Computed values

crystal  space group  case  functional  remark  volume [Å³/atom]  measured
CoAl2O4 spinel  -  -  rigid-ion Morse (force field)  -  9.4  -
cinnabar-type CdTe  P3121  -  Stillinger-Weber (force field)  -  32.5  CdTe (F-43m): volume = 34.01 Å³/atom (diffraction)
SnSi7C8  P3m1  -1.5% uniaxial strain along [11-20]  GFN1-xTB (tight binding)  -  11.4  -
MoCoAl10  R-3, no. 148  -  TPSS  -  14.9  -
GaAlN2  P3m1, no. 156  -  PBE  -  11.3  -
TiTa2NbN4  R3m, no. 160  -  r²SCAN  -  10.4  -
Cd4S3Se  P-43m, no. 215  -1% uniaxial strain along [110]  PET-OMAD-S (machine-learned potential)  -  25.5  -
TiSiO4  Cmmm, no. 65  -  PBEsol+U  -  9.2  -
HfZr4N5  R-3m, no. 166  -  PET-OMat-S (machine-learned potential)  -  12.0  -
PbZnSSe  R3m, no. 160  -  MACE-MPA-0 (machine-learned potential)  -  29.3  -
Li4TaCo3O8  R-3m, no. 166  -1.5% uniaxial strain along [0001]  PBEsol  -  8.9  -
Mn3PtPdNi  Pmm2, no. 25  -  PET-OMat-S (machine-learned potential)  not the ground state  14.2  -
Ge3SSeTe  P3m1, no. 156  -0.75% biaxial strain in the (11-20) plane  PET-OMat-S (machine-learned potential)  -  24.2  -
WGeSi  I4mm  -  PBE  -  14.6  -
In3Al2As4Sb  R3m, no. 160  -  MACE-MPA-0 (machine-learned potential)  -  28.2  -
CdAgCu  Imma, no. 74  +1% biaxial strain in the (010) plane  PBEsol  -  16.5  -